{"formula": "CsCdBr3", "sg": "I4/mcm", "experiment": "CsCdBr3 (P63/mmc): formation enthalpy = -743 kJ/mol, or -1.54 eV/atom (powder, 298.1 K, solution calorimetry)", "xc": "r²SCAN", "formation energy [eV per atom]": -1.48}
{"formula": "Rh4CuAl3", "sg": "I4/mmm", "xc": "r²SCAN", "formation energy [eV per atom]": -0.91}